DFT results

Q: What does mBJ give for Ga5AlNP5 (Cm)?
A: The calculated E<sub>g</sub> is 0.69 eV.

Task: estimate the HSE06 result for monoclinic aluminum niobate.
Answer: calculated E<sub>g</sub> 5.12 eV

Q: What does LDA give for ordered MgS<sub>0.5</sub>Te<sub>0.5</sub> (R3m) (under +1.5% shear between [1-100] and [0001])?
A: The calculated E<sub>g</sub> is 1.42 eV.

Q: What does HSE06 give for I1 Li6 N1 O5 (F-43m)?
A: The calculated E<sub>g</sub> is 5.88 eV.

Task: estimate the r2SCAN result for As1 Au1 B1 P1 (Pmm2).
Answer: calculated E<sub>g</sub> 0.00 eV

Q: What does OFR2 give for ordered Hf<sub>0.5</sub>Ti<sub>0.5</sub>Zn (P4mm) (keeping the HfTiAg<sub>2</sub> lattice)?
A: The calculated E<sub>g</sub> is 0.00 eV.

Task: estimate the PBEsol result for Cs1 H1 O1 (Cmc2<sub>1</sub>).
Answer: calculated E<sub>g</sub> 3.88 eV

Q: What does DD-r2SCANH give for Ag1 Cd1 La1 Sb2 (P3m1) (under +4.5% shear between [11-20] and [1-100])?
A: The calculated E<sub>g</sub> is 0.59 eV.

Task: estimate the PBEsol result for Hf2 N1 Ti1 (Cmmm).
Answer: calculated E<sub>g</sub> 0.00 eV

Q: What does HSE06 give for Au1 Ba2 O6 Sc1 (Fm-3m)?
A: The calculated E<sub>g</sub> is 2.94 eV.

Q: What does AM05+U give for delafossite CuAlO2 (R-3m) (+1.5% biaxial strain in the (10-10) plane)?
A: The calculated E<sub>g</sub> is 2.11 eV.

Task: estimate the vdW-DF2 result for Ir2 Ni1 (P-3m1).
Answer: calculated E<sub>g</sub> 0.00 eV

Task: estimate the HSE06 result for Ti6Mn3Al2Tl (Cmmm).
Answer: calculated E<sub>g</sub> 0.00 eV

Task: estimate the HSE06 result for V1 Zn2 (P6/mmm) (keeping the VCu<sub>2</sub> lattice).
Answer: calculated E<sub>g</sub> 0.00 eV

Q: What does rVV10 give for Ge2 S5 Te1 Zr1 (Cm)?
A: The calculated E<sub>g</sub> is 0.29 eV.

Q: What does r2SCAN give for titanite-type CaGe2O5 (C2/c) (-1% uniaxial strain along [010])?
A: The calculated E<sub>g</sub> is 3.52 eV.

Q: What does HSE06 give for N3 Sc2 Zr1 (Immm)?
A: The calculated E<sub>g</sub> is 0.00 eV.

Q: What does HSE06 give for Cr1 Fe2 Ni2 Pd1 (Imm2) (remark: not the ground state)?
A: The calculated E<sub>g</sub> is 0.00 eV.

Q: What does r2SCAN0 give for AgInSTe (I212121)?
A: The calculated E<sub>g</sub> is 2.12 eV.

Task: estimate the SCAN+rVV10 result for Ag1 Cs4 Cu3 Po4 (I-42m).
Answer: calculated E<sub>g</sub> 0.27 eV

Q: What does HSE06 give for Pb3Zn2Se5 (R3m) (+2% biaxial strain in the (0001) plane)?
A: The calculated E<sub>g</sub> is 1.25 eV.

Task: estimate the TM result for Cu5 Ir1 Ti2 (C222).
Answer: calculated E<sub>g</sub> 0.00 eV

Task: estimate the vdW-DF3-opt1 result for C4 Hg1 Mg1 N4 S4 (I-4) (remark: doubtful: it relaxed to a cell whose proportions differ from the given one's by over 8%).
Answer: calculated E<sub>g</sub> 2.31 eV

Experimentally, unstrained Mn3Ge (phase not stated) has a band gap of 0 eV (a metal, no gap).
Task: estimate the LAK result for L12 Mn3Ge (Pm-3m) (+1.2% uniaxial strain along [001]).
Answer: calculated E<sub>g</sub> 0.00 eV

Q: What does MS-B86bl give for Bi1 In1 O2 Y6 (Fm-3m)?
A: The calculated E<sub>g</sub> is 0.00 eV.

Q: What does HSE06 give for Cu1 Mn1 P4 (P2/m)?
A: The calculated E<sub>g</sub> is 0.00 eV.

Task: estimate the OFR2 result for Co1 In1 Ir1 Lu1 (F-43m).
Answer: calculated E<sub>g</sub> 0.00 eV

Task: estimate the PBEsol result for Ag4InGaO8 (I-4).
Answer: calculated E<sub>g</sub> 0.00 eV

Q: What does vdW-DF3-opt1 give for ordered Mg<sub>0.75</sub>Cd<sub>0.25</sub>O (P-43m)?
A: The calculated E<sub>g</sub> is 2.05 eV.

Q: What does AM05 give for Al1 Br6 La1 (Fm-3m)?
A: The calculated E<sub>g</sub> is 2.16 eV.

In the lab, S1 Se1 W1 (R3m) shows an optical gap of 1.77 eV (film, 1 layer, 295 K, micro-photoluminescence peak).
Q: What does rev-vdW-DF2 give for S1 Se1 W1 (R3m) (at p = 2 GPa)?
A: The calculated E<sub>g</sub> is 0.79 eV.

As measured, ZrGe (Pnma) has a band gap of 0 eV (metallic, no gap).
Q: What does HISS+SOC give for zirconium monogermanide (Fm-3m)?
A: The calculated E<sub>g</sub> is 0.00 eV.